DFT results

[hybrid DFT (HSE06)] HgZnTe2(110) in I-42d, 8.9 Å slab: ionisation energy = 5.54 eV
[r2SCAN0] Rh2O3(II), Se-on-O substitution (site 1 of 2), 1 in every 24 substituted: calculated width of the largest electronic gap close to EF = 3.275 eV, calculated electronic gap between occupied and empty levels = 3.275 eV; vs measured: undoped Rh2O3 (I, R-3c): band gap 1.4 eV
[DFT (r2SCAN)] CaFeSn3(100) in I4mm, 7.1 Å slab (remark: doubtful): electronic density of states near the Fermi level (within about 0.2 eV) = 0.619 states/eV per atom, spin polarization P close to the Fermi level = -28.09 %
[r2SCAN+D3(BJ)] BiTe2Br4 in P-1, Sb-on-Te substitution (site 2 of 2), 1 in every 8 substituted (remark: doubtful: a label or description may not fit the structure that was computed): ⟨dNN⟩ (dopant site, 2-fold coordination) = 2.746 Å
[DFT (PBEsol)] MgTaN2 in I41/amd: electronic density of states near the Fermi level (within about 0.2 eV) = 0.217 states/eV per atom
[vdW-DF-cx] CsCl-type LuCd: electronic density of states near the Fermi level (within about 0.2 eV) = 0.803 states/eV per atom, average vF = 4.653 10⁵ m/s
[DFT (r2SCAN)] Cs4CuBr3 in Cmmm: bulk modulus B0 = 10 GPa
[mTASK] MgHgS2(010) in Cm, 9.4 Å slab (remark: doubtful: the cell's symmetry or starting geometry may have kept it from a lower structure): electron affinity χ = 3.48 eV
[DFT (r2SCAN)] TiCu2 in Fd-3m, Mg-on-Ti substitution, 1 in every 8 substituted: electronic density of states near the Fermi level (within about 0.4 eV) = 0.741 states/eV per atom, spin polarization P close to the Fermi level = 12.02 %, total magnetization of the cell = 13.2 μB, maximum spin magnetic moment on a single atom = 1.434 μB
[DFT (PBEsol)] LiNbO2 in P63/mmc, Mn-on-Li substitution, 5.56% Mn-doped: total magnetization of the cell = 4 μB, maximum spin magnetic moment on a single atom = 3.837 μB
[DFT (r2SCAN)] Ni3Cu5In4(10-10) in P-3m1, 7.4 Å slab: γ_surf = 1.22 J/m^2
[DFT (r2SCAN)] tetragonal YNbO4(101) in I41/a, 9.3 Å slab: ionisation energy = 5.71 eV
[DFT (r2SCAN)] EuCu2Ge2 in Fmmm: electronic density of states near the Fermi level (within about 0.4 eV) = 1.324 states/eV per atom, spin polarization P close to the Fermi level = 77.79 %, maximum spin magnetic moment on a single atom = 6.396 μB; vs measured: EuCu2Ge2 (I4/mmm): ordered moment 6.7 μB (polycrystal, for Eu, 5 K, neutron powder diffraction)
[DFT (r2SCAN)] Ti2Co2In(101) in P4/mbm, 10.7 Å slab: electron work function = 3.74 eV
[r2SCAN+D3(BJ)-ATM] La4Zr3O12 in R-3, neutral vacant O site (3-fold site), 38-site supercell: calculated width of the largest electronic gap close to EF = 2.638 eV, calculated electronic gap between occupied and empty levels = 0.817 eV
[OFR2] Au12CuIn3 in P4/mmm: electronic density of states near the Fermi level (within about 0.4 eV) = 0.329 states/eV per atom
[rVV10] BaMgPt2Al in I-4m2, (100) surface, 6.4 Å film: electronic density of states near the Fermi level (within about 0.2 eV) = 0.460 states/eV per atom
[r2SCAN+D3(BJ)] CdVO3 in P-1 (remark: doubtful): modulus of rigidity (Hill average) = 13.46 GPa, Young's modulus E in the Hill approximation = 37.31 GPa, largest normal-mode wavenumber at the simulation cell's Brillouin-zone center = 964.4 cm^-1, Poisson's ratio (Hill) = 0.387, aggregate compressional wave velocity VP = 3.744 km s⁻¹, polycrystalline shear wave velocity = 1.611 km s⁻¹
[hybrid DFT (HSE06)] Rh3Ni2CuAl6(001) in C2/m, 12.4 Å slab (remark: doubtful: it includes the strain energy of another functional's geometry): γ_surf = 1.70 J/m^2
[DFT-LDA] ferroelectric orthorhombic HfO2(110), 7.2 Å slab: electron affinity χ = 2.11 eV; vs measured: HfO2 (phase not stated): electron affinity 2.7 eV
[hybrid DFT (HSE06)] Li2TlBiCl6 in R-3, Mg-on-Li substitution, 1 in every 6 substituted: calculated width of the largest electronic gap close to EF = 2.164 eV, calculated electronic gap between occupied and empty levels = 1.908 eV, total magnetization of the cell = 1 μB, maximum spin magnetic moment on a single atom = 0.404 μB
[r2SCAN+D3(BJ)] HfSbSe4 in C2/m, neutral Sb antisite on the Hf site, 36-site supercell: electronic density of states near the Fermi level (within about 0.4 eV) = 0.315 states/eV per atom
[DFT (r2SCAN)] Y4AgAl3(110) in P4/mmm, 7.5 Å slab: γ_surf = 1.18 J/m^2
[DFT (r2SCAN)] Sr2Mg6Sn3 in P-62m: lattice parameter a = 8.681 Å, c-axis lattice parameter = 4.754 Å, ρ_calc = 3.624 g/cm^3, average nearest-neighbor distance ⟨dNN⟩ = 2.999 Å, shortest interatomic distance d_min = 2.842 Å